First-principles data

Q: What does r2SCANh give for As4 Bi1 Cd7 P12 Si8 [P1]?
A: The formation energy is -0.20 eV/atom.

Task: estimate the HSE result for O4 Pb1 Ti1 [Cmmm].
Answer: formation energy -1.92 eV/atom

Q: What does r²SCAN give for Hf7 Ir1 O16 [P1]?
A: The formation energy is -3.35 eV/atom.

Task: estimate the HSE06+D3 result for O8 Te3 Zn2 [C2/c].
Answer: formation energy -1.20 eV/atom
As measured, it has a formation enthalpy of -1.373 eV/atom (powder, 298.15 K, acid-solution calorimetry in 5 N HCl).

Q: What does r2SCAN+rVV10 give for Bi6 O16 P2 Ti1 [C2]?
A: The formation energy is -2.01 eV/atom.

Task: estimate the r2SCAN+rVV10 result for As2 Hg1 [P-3m1].
Answer: formation energy 0.04 eV/atom

Q: What does r2SCAN+rVV10 give for Be1 Hf1 Te1 [P4/nmm]?
A: The formation energy is -0.06 eV/atom.

Q: What does r²SCAN give for LaMn2PN [Cmcm]?
A: The formation energy is -1.10 eV/atom.

Task: estimate the r²SCAN result for Mn2RuGe [F-43m].
Answer: formation energy -0.22 eV/atom

Q: What does r²SCAN give for As1 Be1 Li1 [P4/nmm]?
A: The formation energy is -0.58 eV/atom.

Task: estimate the r2SCAN+rVV10 result for O6 Ru1 Sc1 Sr2 [C2/m].
Answer: formation energy -2.85 eV/atom

Q: What does r2SCAN+U give for MnGeO4 [I41md]?
A: The formation energy is -1.88 eV/atom.

Q: What does r2SCAN+rVV10 give for double perovskite Cs2BiCuCl6?
A: The formation energy is -1.62 eV/atom.

Task: estimate the r²SCAN result for Mg1 O48 Ru15 Y16 [P-1].
Answer: formation energy -2.49 eV/atom

Task: estimate the r2SCAN+rVV10 result for Pb3TiO5 [P21].
Answer: formation energy -1.97 eV/atom

Q: What does r2SCAN+rVV10 give for thallium arsenic selenide (Tl3AsSe3) [R3m]?
A: The formation energy is -0.37 eV/atom.

Q: What does r2SCAN+U+rVV10 give for Ca2Mo3O8 [P-1]?
A: The formation energy is -2.47 eV/atom.

Task: estimate the r²SCAN result for tetragonal BaNi2As2.
Answer: formation energy -0.75 eV/atom

Q: What does r²SCAN give for cubic dititanium carbide?
A: The formation energy is -0.75 eV/atom.

Task: estimate the r²SCAN result for C1 Hf2 Sb1 [P63/mmc].
Answer: formation energy -0.84 eV/atom

Q: What does r2SCAN+U+rVV10 give for Cr2 O5 P1 [C2/c]?
A: The formation energy is -2.32 eV/atom.

Task: estimate the r²SCAN result for Ba1 O12 Se1 Si3 Sm4 [P63].
Answer: formation energy -3.38 eV/atom

Task: estimate the r²SCAN result for Ag2MgSiS4 [I-42m].
Answer: formation energy -0.76 eV/atom

Q: What does r²SCAN give for Co2 Ga1 Li1 [I4/mmm]?
A: The formation energy is -0.04 eV/atom.